Simulation summary

When MnB2 (P6/mmm) is measured, the ordered moment is 2.6 μB (powder, for Mn, neutron diffraction). Calculations on MnB2 (manganese diboride) (P6/mmm) with GGA-PBE yield an electronic DOS in a window of about ±0.4 eV centered on the Fermi energy of 0.249 states/eV per atom and a largest on-site spin moment of 2.155 μB.

Calculations on a copper-on-iridium substitution (Cu_Ir) in Ir1 Ni1 Si2 (Pmn2_1) (25% Cu substitution) with r²SCAN+rVV10 yield an electronic DOS in a window of about ±0.4 eV centered on the Fermi energy of 0.231 states/eV per atom.

With r²SCAN, we obtain for NbTaSi2 (Pmm2) an electronic DOS in a window of about ±0.4 eV centered on the Fermi energy of 0.362 states/eV per atom.

Calculations on TiSi2 (C2/c) with GGA-PBEsol yield an electronic DOS in a window of about ±0.4 eV centered on the Fermi energy of 0.281 states/eV per atom.

Calculations on Ag3 Pd1 (Pm-3m) with DFT-LDA yield an electronic DOS in a window of about ±0.4 eV centered on the Fermi energy of 0.270 states/eV per atom and a mixing energy relative to Ag and Pd in the Fm-3m structure of -49.52 meV per atom.

With GGA-PBEsol, we obtain for a scandium-on-lutetium substitution (Sc_Lu) in B2 LuIr (25% Sc substitution) (remark: doubtful) an electronic DOS in a window of about ±0.4 eV centered on the Fermi energy of 0.383 states/eV per atom.

With r²SCAN, we obtain for fcc aluminium (remark: doubtful) an electronic DOS in a window of about ±0.4 eV centered on the Fermi energy of 0.396 states/eV per atom.

Calculations on C1 Ge3 Si2 Sn2 (Pm) with RPBE yield an electronic DOS in a window of about ±0.4 eV centered on the Fermi energy of 0.082 states/eV per atom.

With GGA-PBEsol, we obtain for Al8 Mo1 Ti3 (Imm2) an electronic DOS in a window of about ±0.4 eV centered on the Fermi energy of 0.564 states/eV per atom.

Calculations on an arsenic-on-selenium substitution (As_Se) (site 7 of 7) in Pt3 S3 Se7 Zr2 (P3m1) (4.76% As substitution) with PBE+D3(BJ) yield an electronic DOS in a window of about ±0.4 eV centered on the Fermi energy of 0.194 states/eV per atom.

With GGA-PBEsol, we obtain for C5 Ge1 Si5 Sn1 (P3m1) an electronic DOS in a window of about ±0.4 eV centered on the Fermi energy of 0.159 states/eV per atom.

With GFN1-xTB (tight binding), we obtain for a gallium-on-silicon substitution (Ga_Si) in C1 Ge2 Si1 (R3m) (substitution level 1/7) an electronic DOS in a window of about ±0.4 eV centered on the Fermi energy of 0.186 states/eV per atom.

With GGA-PBE, we obtain for PdSeS (P213) (remark: doubtful: the average over energy may be far from the value at the Fermi level itself, and can even change the other way) an electronic DOS in a window of about ±0.4 eV centered on the Fermi energy of 0.559 states/eV per atom.

With PBE+D3(BJ), we obtain for B2 C4 Li1 (Cmmm) an electronic DOS in a window of about ±0.4 eV centered on the Fermi energy of 0.191 states/eV per atom.

With AM05, we obtain for TaNbW2 (P2/m) an electronic DOS in a window of about ±0.4 eV centered on the Fermi energy of 0.681 states/eV per atom.

With TPSS, we obtain for an antimony-on-germanium substitution (Sb_Ge) in C3 Ge1 Si3 Sn1 (P3m1) (substitution level 1/4) an electronic DOS in a window of about ±0.4 eV centered on the Fermi energy of 0.197 states/eV per atom.

Calculations on a neutral silicon vacancy defect (Vac_Si) (10-fold site) in Co1 Ge2 Si2 Ti1 (R3m) (24-site supercell) with GGA-PBE yield an electronic DOS in a window of about ±0.4 eV centered on the Fermi energy of 0.452 states/eV per atom.

With MS2, we obtain for Ge1 Si1 Sn1 (C2) an electronic DOS in a window of about ±0.4 eV centered on the Fermi energy of 0.084 states/eV per atom.

Calculations on a zirconium-on-yttrium substitution (Zr_Y) in B1 yttrium(III) phosphide (25% Zr substitution) with r²SCAN yield an electronic DOS in a window of about ±0.4 eV centered on the Fermi energy of 0.194 states/eV per atom.

With GGA-PBE, we obtain for a hafnium-on-tantalum substitution (Hf_Ta) in N2 Nb1 Ta1 (P-6m2) (substitution level 1/9) an electronic DOS in a window of about ±0.4 eV centered on the Fermi energy of 0.227 states/eV per atom.

Calculations on a germanium-on-silicon substitution (Ge_Si) (site 4 of 4) in Hf1 Si4 Ti3 (Pm) (12.5% Ge substitution) with GGA-PBE yield an electronic DOS in a window of about ±0.4 eV centered on the Fermi energy of 0.403 states/eV per atom.

Calculations on a neutral Nb-on-Ti antisite in TiNbN2 (P-6m2) (36-atom cell) with GGA-PBE yield an electronic DOS in a window of about ±0.4 eV centered on the Fermi energy of 0.428 states/eV per atom.

With GGA-PBEsol, we obtain for a neutral platinum antisite on the nickel site (Pt_Ni) in Ni2 Pt1 (Immm) (27-site supercell) an electronic DOS in a window of about ±0.4 eV centered on the Fermi energy of 1.405 states/eV per atom, a spin polarization P close to the Fermi level of -50.21 % and a largest on-site spin moment of 0.782 μB.

Calculations on an oxygen-on-carbon substitution (O_C) in C1 Mo2 N2 Nb1 (P-6m2) (substitution level 1/4) with GGA-PBEsol yield an electronic DOS in a window of about ±0.4 eV centered on the Fermi energy of 0.407 states/eV per atom.